Simulation summary

| crystal | symmetry | system | theory | remark | result | observed |
|---|---|---|---|---|---|---|
| Ir₃Pt | Pm-3m | - | PET-OMAD-S (machine-learned potential) | - | polycrystalline transverse sound velocity 2.972 km/s; Debye temperature from elastic constants 405.0 K | - |
| LiGaSi | F-43m | - | HSE06 | - | calculated smallest direct gap 1.808 eV | - |
| RuIrNiAl3 | P4mm | - | PET-OMAD-S (machine-learned potential) | without LO-TO splitting | ω_max(Γ) 398 cm^-1 | - |
| pyrite FeS₂ | Pa-3 | under 15 GPa | PBEsol | - | bulk modulus B0 251 GPa | FeS2 (pyrite, Pa-3) at ambient pressure: bulk modulus 147.9 GPa (from single-crystal elastic constants) |
| alpha-Mg | - | under biaxial strain of +1.5% in the (0001) plane | PBE | - | ρλ figure of merit for basal-plane transport 9.725 10⁻¹⁶ Ω m²; c-axis resistivity scaling figure of merit (ρ0λ) 8.976 10⁻¹⁶ Ω m²; average in-plane stress (tensile positive) 1.141 GPa | - |
| TaW₃ | Pm-3m | at the lattice parameters of TaCo₃ | PET-OMAD-S (machine-learned potential) | without LO-TO splitting | ω_max(Γ) 369 cm^-1 | - |
| AuCu3-type YIn₃ | - | under biaxial strain of +0.5% in the (001) plane | PBEsol | - | ρ(300 K) 13 uOhm cm | unstrained YIn3 (Pm-3m): resistivity 8 μΩ cm (single crystal, 295 K, four-wire resistance) |
| Bi₂O₂S | P-3m1 | - | r²SCAN | - | calculated smallest direct gap 2.300 eV | - |
| beta-cristobalite SiO₂ | I-42d | - | GLLB-SC | - | me* 0.59 m_e | SiO2 (amorphous): electron mass 0.5 m_e (film, tunnelling effective mass, thermally grown thin oxide, Fowler-Nordheim tunnelling) |
| BeZnSe₂ | R3m | under biaxial strain of +1.5% in the (0001) plane | PBEsol | - | lowest zone-center optical phonon frequency (negative if imaginary) 73.60 cm^-1; orientation-averaged phonon thermal conductivity at 300 K 20.76 W m⁻¹ K⁻¹; κL perpendicular to c at 300 K 22.27 W m⁻¹ K⁻¹; mean κ_lat of the monoisotopic crystal at T = 300 K 22.69 W m⁻¹ K⁻¹ | - |
| face-centered cubic Pt | - | under 1.5 GPa | r²SCAN | - | calculated band gap 0.0 eV | Pt (Fm-3m) at ambient pressure: band gap 0 eV (a metal, no gap) |
| NbAl₂ | P6/mmm | - | r²SCAN | - | volume per atom 16 Å^3/atom | - |